First-principles data

We ran LAK on CsInCl₂ (Cmcm, orthorhombic) (+3% shear deformation between [100] and [001]) and found that its calculated E_gap is 2.02 eV.

We ran DFT-PBE on ordered In₀.₅Ga₀.₅AlO₃ (R3, rhombohedral) (biaxial ε_∥ = +2.4%, (0001) plane) and found that its calculated direct band gap is 2.728 eV.

When CuPt-ordered InP₀.₅As₀.₅ is calculated with MACE-MPA-0 (machine-learned potential), the lowest ω_opt(Γ) (< 0 if imaginary) is 52.54 cm⁻¹.

We ran DFT-PBEsol on TiClF (P6₃/mmc, hexagonal) and found that its DOS within ~0.2 eV of E_F is 0.696 states/eV per atom, its DOS spin polarization near E_F is 53.55 % and its maximum spin magnetic moment on a single atom is 0.855 μ_B.

When Ti₂Te₃ (P3̄1c, trigonal) (uniaxial strain ε = +1.6% along [0001]) is calculated with DFT-r2SCAN, the DOS within ~0.4 eV of E_F is 0.754 states/eV per atom, the elastic strain energy is 1.285 meV per atom and the axial stress under uniaxial loading (tensile positive) is 1.102 GPa.

We ran DFT (LDA) on ordered PbZr₀.₅Ti₀.₅O₃ (P4/mmm, tetragonal) (external pressure of 6 GPa) and found that its hole conductivity effective mass (directional harmonic mean) is 0.375 m_0.

We ran DFT-PBE on MoSi2C3 (P3m1) and found that its V/N is 11.3 A^3/atom.

We ran SevenNet-l3i5 (machine-learned potential) on Ni₄Cd₃Si₃ (Pm, monoclinic) (+2.4% equibiaxial strain in (100), other strain components zero) and found that its elastic strain energy is 13.72 meV per atom and its mean in-plane stress (negative in compression) is 5.725 GPa.

As measured, LiTaO3 (R3c) has a band gap of 4.71 eV (UV absorption edge). When paraelectric lithium tantalate is calculated with PBE+rVV10L, the calculated E_gap is 3.24 eV.

We ran LCBOP (force field) on a nanosheet of carbon (C) (remark: without LO-TO splitting) and found that its ω_max(Γ) is 1526 cm⁻¹.

We ran DFT (LDA) on ordered Sn₀.₂₅Ge₀.₇₅S₀.₂₅Se₀.₇₅ (Pmm2, orthorhombic) (external pressure of 4 GPa) and found that its V/N is 20.6 A^3/atom.

When CoZn3V8O16 (P1) is calculated with PBE+U, the unit-cell parameter a is 6.031 Å, the b-axis lattice constant is 6.052 Å and the unit cell dimension c is 8.613 Å.